Computed values

We ran PBEsol on MgBeZn4S6 in P3m1, No. 156 and found that its hole mass (harmonic mean over directions) is 0.507 m_e, its shear modulus (Hill average) is 31.84 GPa, its Young's modulus (Hill average) is 83.87 GPa, its elastic constant C11 is 125.2 GPa and its elastic constant C12 is 53.69 GPa.
We ran SevenNet-l3i5 (machine-learned potential) on YAgNiB2C in I-4m2, No. 119 and found that its formation energy is -0.22 eV/atom.
We ran HSE06 on MgGaAlSeSTe2 in P1, No. 1 and found that its calculated smallest direct gap is 2.798 eV.
When GaBr2I in P-1 (at 2 GPa) is calculated with HSE06+D3, the volume is 31.6 Å³/atom.
When LaGdLu2Co4Si4 in Imm2, No. 44 is calculated with MACE-MPA-0 (machine-learned potential), the bulk modulus is 92 GPa.
We ran r2SCAN on Na2LaScSeS3 in Pm (on the lattice of Na2YScSeS3) and found that its static dielectric constant is 14.8.
We ran HSE06 on Co2VSi2 in I4/mmm, No. 139 and found that its elastic constant C33 is 405.4 GPa, its elastic constant C44 is 63.99 GPa, its Poisson's ratio (Hill average) is 0.313, its longitudinal speed of sound in a polycrystal is 7.303 km/s, its transverse speed of sound in a polycrystal is 3.812 km/s and its elastic Debye temperature is 556.0 K.
When MgZn2O3 in Immm, No. 71 is calculated with HSE06, the formation energy is -1.88 eV/atom.
We ran HSE06 on Ta4Mo in R-3m and found that its bulk modulus is 218 GPa.
We ran PBEsol on half-Heusler HfPtPb in F-43m, No. 216 and found that its formation energy is -0.68 eV/atom.
We ran mBEEF on Cs2TiF6 in P-3m1, No. 164 and found that its volume is 19.3 Å³/atom. Experimentally, it has a volume of 18.59 Å³/atom (295 K, diffraction).
We ran r2SCAN+SOC on Ti3P in Pm-3n, No. 223 and found that its formation energy is -0.62 eV/atom.
We ran HSE06 on Mg4TaPN6 in Cm, No. 8 and found that its calculated smallest direct gap is 3.917 eV and its hole mass (harmonic mean over directions) is 1.699 m_e.
When BaPt2Zn2 in I4/mmm, No. 139 (at 2 GPa) is calculated with CHGNet 0.3.0 (machine-learned potential), the lowest optical phonon at the zone centre (negative if imaginary) is 28.32 cm⁻¹.
When Ca2MgTe3 in P-3m1 is calculated with PET-OMAD-S (machine-learned potential), the shear modulus (Hill average) is 27.01 GPa, the Young's modulus (Hill average) is 66.95 GPa, the elastic constant C11 is 76.78 GPa, the elastic constant C12 is 24.08 GPa, the elastic constant C13 is 27.82 GPa and the elastic constant C33 is 72.11 GPa.
We ran revTPSS on NiSb2 in Pnnm, No. 58 and found that its density of states within about 0.2 eV of the Fermi level is 0.448 states/eV per atom.
We ran PBEsol on RbTaSI4 in C2, No. 5 and found that its static dielectric constant is 10.2.
When eta-Ti3N2 in R-3m (at 10 GPa) is calculated with HSE06, the lowest optical phonon at the zone centre (negative if imaginary) is 174.5 cm⁻¹.
We ran rigid-ion Morse (force field) on MgGeO3 in R32 (on the lattice of MgSiO3) (remark: without LO-TO splitting) and found that its highest zone-center phonon is 922 cm-1. Measurements on unstrained MgGeO3 (R-3) find a highest zone-centre phonon of 722 cm⁻¹ (powder, Raman and infrared spectroscopy).
We ran r2SCAN on AcAgOSe in P4/nmm and found that its volume is 21.4 Å³/atom.
We ran HSE06 on Ti6O in P-31m, No. 162 (-1% uniaxial strain along [11-20]) and found that its density of states within about 0.2 eV of the Fermi level is 0.453 states/eV per atom, its energy relative to the unstrained cell is 0.868 meV/atom and its uniaxial stress, positive in tension is -2.022 GPa.
We ran PBEsol on CaSc2SnO6 in R3 and found that its elastic constant C13 is 100.0 GPa, its elastic constant C33 is 216.5 GPa, its elastic constant C44 is 71.10 GPa, its Poisson's ratio (Hill average) is 0.305, its longitudinal speed of sound in a polycrystal is 7.370 km/s and its transverse speed of sound in a polycrystal is 3.900 km/s.
We ran PBEsol on CaAuAg in Imm2 (remark: without LO-TO splitting) and found that its highest zone-center phonon is 201 cm-1.
When Rb2ZnCl4 in I4/mmm, No. 139 is calculated with PBEsol, the elastic constant C13 is 15.18 GPa, the elastic constant C33 is 42.28 GPa, the elastic constant C44 is 6.05 GPa, the Poisson's ratio (Hill average) is 0.308, the longitudinal speed of sound in a polycrystal is 3.278 km/s and the transverse speed of sound in a polycrystal is 1.725 km/s.